Calculated properties

Au3Sn intermetallic in P6_3/mmc, hexagonal
functional: r2SCAN meta-GGA
cell volume per atom: 19.3 Å³ per atom

Au2In2PbSb (gold indium lead antimonide) in R3m, rhombohedral
functional: DFT (PBEsol)
cell volume per atom: 25.1 Å³ per atom

4H-gold in P6_3/mmc, hexagonal, initial symmetry P63/mmc
functional: r2SCAN meta-GGA
cell volume per atom: 17.6 Å³ per atom
lab value: Au (Fm-3m): volume 16.88 Å³/atom (293 K, diffraction)

Ni3Ge (nickel germanide) in P6_3/mmc, hexagonal, +2.4% uniaxial strain parallel to [1-100]
functional: HSE06 hybrid DFT
cell volume per atom: 11.1 Å³ per atom

TaNbC (tantalum niobium carbide) in P31m, trigonal
functional: GAM
cell volume per atom: 13.7 Å³ per atom

Pb2SnS3 (lead tin sulfide) in P2_1/m, monoclinic
functional: DFT-LDA
cell volume per atom: 24.4 Å³ per atom

BaBiLuO6Sr in F-43m, cubic
functional: r2SCAN+D3(BJ)
cell volume per atom: 15.1 Å³ per atom

Zr3IrRh2Zn3 intermetallic in P-62m, hexagonal
functional: MACE-MPA-0 (machine-learned potential)
cell volume per atom: 17.2 Å³ per atom

Pt10CuNi intermetallic in Imm2, orthorhombic
functional: PET-OMat-S (machine-learned potential)
cell volume per atom: 15.1 Å³ per atom

ordered Ge0.25Si0.75C in P-4m2, tetragonal, +3% uniaxial strain parallel to [001]
functional: DFT (PBEsol)
cell volume per atom: 10.9 Å³ per atom

inverse Heusler AlFeMn2 in F-43m, cubic
functional: HSE12
remark: doubtful
cell volume per atom: 15.6 Å³ per atom

manganese gallate in I-4, tetragonal
functional: r2SCAN meta-GGA
cell volume per atom: 13.5 Å³ per atom

V5Mg intermetallic in Cmmm, orthorhombic
functional: PET-MAD-S 1.6 (machine-learned potential)
cell volume per atom: 14.4 Å³ per atom

Ca6PtAg intermetallic in Amm2, orthorhombic
functional: optPBE-vdW
cell volume per atom: 32.2 Å³ per atom

TaNb2C3 in P-6m2
functional: SevenNet-l3i5 (machine-learned potential)
cell volume per atom: 11.7 Å³ per atom

Br2GaI in P-1, triclinic
functional: HSE06+D3
cell volume per atom: 38.7 Å³ per atom